crystal  symmetry  system  observed  method  remark  result
orthorhombic GeS  -  isolated sheet, 1 layer thick  GeS (Pnma): electron affinity 4.11 eV (photoemission ionisation energy minus band gap)  LDA  -  electron affinity 3.6 eV
In2SeS  Pmn21  (100) surface, 6.0 Å film  -  MACE-MPA-0+D3(BJ) (machine-learned potential)  -  surface energy 0.7 J/m^2
InAu2BiSb2  R3m  (11-20) face, 4.6 Å thick layer  -  PBE  -  surface energy 0.2 J/m^2
LaY  P-6m2  -  -  PBEsol  -  ΔE_f 0.0 eV per atom
rutile TiO2  -  (001) face, 5.9 Å thick layer  TiO2 (rutile, P42/mnm): mean surface energy 2.2 J/m² (surface enthalpy)  Buckingham (force field)  -  surface energy 2.3 J/m^2
CoPdSi2  P2_1  (100) face, 13.8 Å thick layer  -  PBEsol  -  mean nearest-neighbour distance 2.363 angstrom; z_max − z_min of the slab's atomic positions 12.22 angstrom; minimum nearest-neighbour distance 2.284 angstrom
double perovskite Cs2AgInF6  Fm-3m  (110) surface, 9.6 Å film  -  LDA  -  E_vac − E_VBM 6.3 eV
orthorhombic LaTaO4  -  (010) face, 7.5 Å thick layer  -  vdW-DF-C09  -  electron affinity 3.1 eV
SrFe2O3  Cmmm  (100) face, 3.8 Å thick layer  -  revPBE  -  electronic density of states near the Fermi level (within about 0.2 eV) 0.525 states/eV per atom; near-E_F spin polarization -98.23 %; largest single-site spin moment (m_max) 3.531 μ_B
YSc2InN4  I-4m2  Ge incorporated on the In sublattice, -0.75% biaxial strain in the (001) plane, 1/5 doping  -  r2SCAN+D3(BJ)  -  substitutional energy 1.6 eV
In4Ga2P3As3  Cm  -  -  LDA  doubtful: the gap is so narrow that the bands may be crossed or inverted  calculated band gap 0.1 eV
w-BN  -  (11-20) face, 6.4 Å thick layer  BN (cubic, F-43m): electron affinity -0.3 eV  PBE  -  electron affinity 2.9 eV